formula & symmetry & case & theory & remark & result & experimental value \\
\hline
MoSe₁₂W₃ & P4 & at 2 gigapascals & PBE+D3(BJ) & doubtful: the gap is so narrow that the bands may be inverted & electron effective mass 0.35 electron masses & - \\
BiNa₂O₆Ta & P4/mmm & uniaxial [100] strain of -1% & GGA-PBEsol & - & energy relative to the unstrained cell 1.308 meV/atom; uniaxial stress, positive in tension -3.467 GPa & - \\
AlGaIn₄S₃Se₃ & Cm & biaxially strained by -2% in the (001) plane & HSE06@PBE & - & theoretical smallest direct gap 2.294 eV & - \\
HfZrO4 & P21/m & - & r²SCAN & - & volume 20.9 Å³ per atom & - \\
MoS2 & - & sheet, -1.2% biaxial strain in its plane & REBO (force field) & - & energy relative to the unstrained cell 5.316 meV/atom; mean in-plane stress, positive in tension -2.506 N/m & - \\
N₆Nb₃Ta₂Ti & P3m1 & biaxially strained by -1.6% in the (0001) plane & PET-MAD-S 1.6 (machine-learned potential) & - & volume 10.4 Å³ per atom & - \\
Sr2ZnWO6 & P21/c & -1.5% uniaxial strain along [010] & GGA-PBEsol & - & lattice constant a 5.631 Å; lattice constant b 5.522 Å; lattice constant c 9.743 Å; density 6.985 g/cm³; mean distance to the nearest neighbour 2.055 Å; shortest distance from W to its first shell of neighbours 1.922 Å & Sr2ZnWO6 (P21/c): a = 5.63, b = 5.606 Å (powder X-ray diffraction, on the paper's own axes) \\
PSe₃Ti & R3̄ & - & r²SCAN & - & density of states within about 0.2 eV of the Fermi level 0.305 states/eV per atom; spin polarisation near the Fermi level 11.86 %; largest spin moment on one atom 0.980 μB & - \\
AlBe₃Bi₂P & P6̄m2 & at 8 gigapascals & r²SCAN & - & volume 18.1 Å³ per atom & - \\
zinc-blende CdS & - & uniaxial [111] strain of +2% & MS2 & - & energy relative to the unstrained cell 1.762 meV/atom; uniaxial stress, positive in tension 1.308 GPa & - \\
C₃NTa₂W₂ & Fmm2 & biaxially strained by -4.5% in the (001) plane & PET-MAD-S 1.6 (machine-learned potential) & - & volume 10.1 Å³ per atom & - \\
Mg₂SSe & P4/mmm & uniaxial [110] strain of -0.75% & LDA & - & hole mass (harmonic mean over directions) 0.400 m_e & - \\